Calculated properties

compound & space group & system & method & remark & theoretical VBM–CBM gap [eV] & lab value \\
\hline
Ba2Zn3CdO6 & C2 & - & HISS+SOC & - & 3.56 & - \\
Y2PdSn & Amm2 & - & vdW-DF & - & 0.00 & - \\
orthorhombic AgAuCa2Te6Y2 & Amm2, no. 38 & +2% isotropic strain within the (001) plane & HSE & - & 1.42 & - \\
YCu2As2 & P-3m1 & - & HSE & - & 0.00 & - \\
orthorhombic B2CoMo2 & Immm, no. 71 & +1% isotropic strain within the (001) plane & rev-vdW-DF2 & - & 0.00 & - \\
orthorhombic La2Ni2Sn & Immm, no. 71 & lattice fixed to that of La2Pd2Sn & PBEsol+DMFT & - & 0.00 & - \\
monoclinic Mo2N3Ti2 & C2/m, no. 12 & - & HISS & - & 0.00 & - \\
B2 CoHf & - & - & r²SCAN & - & 0.00 & - \\
tetragonal CoSiY & P4/nmm, no. 129 & - & HISS & doubtful: it relaxed to a cell whose proportions differ from the given one's by over 8% & 0.00 & - \\
Ta4GaC2P & P-6m2 & - & HSE & - & 0.00 & - \\
orthorhombic ordered Ta0.5Nb1.5Ni & Amm2, no. 38 & -2.4% isotropic strain within the (100) plane & HISS & - & 0.00 & - \\
tetragonal B2Rh2Zn & I4/mmm, no. 139 & - & HISS+SOC & - & 0.00 & - \\
wolframite-type magnesium tungsten oxide & - & -2% isotropic strain within the (001) plane & r2SCANh & - & 4.74 & unstrained MgWO4 (P2/c): band gap = 4.95 eV (77 K, excitation threshold of thermally stimulated luminescence) \\
monoclinic Se2SnSr & Cm, no. 8 & - & r2SCAN-L & - & 0.66 & - \\
BaPdO3 & Pm-3m & - & OFR2 & - & 0.00 & - \\
cubic LiRhSnZr & F-43m, no. 216 & - & r²SCAN & - & 1.48 & - \\
Cd5SeTe4 & I-4 & - & r2SCAN+rVV10 & - & 1.11 & Cd5SeTe4 (alloy, F-43m): band gap = 1.43 eV (photoluminescence) \\
monoclinic AsAu2O8P & C2, no. 5 & under uniaxial strain of +2.4% in the [010] direction & HSE & - & 3.59 & - \\
BePb2SSe2 & P-3m1 & - & r²SCAN & - & 0.00 & - \\
monoclinic N3Ta2W & Cm, no. 8 & - & r²SCAN & - & 0.00 & - \\
ZnTe & P63/mmc & - & OFR2 & - & 0.00 & ZnTe (zinc blende, F-43m): band gap = 2.25 eV \\
LT-GePtTi & - & under uniaxial strain of +1.5% in the [110] direction & GGA-PBEsol & - & 0.84 & - \\
triclinic ordered Zn0.5Hg1.5WO4 & P1, no. 1 & - & N12-SX & - & 2.96 & - \\
cubic FeHf2Mo & Fm-3m, no. 225 & - & PBEsol+SOC & - & 0.00 & - \\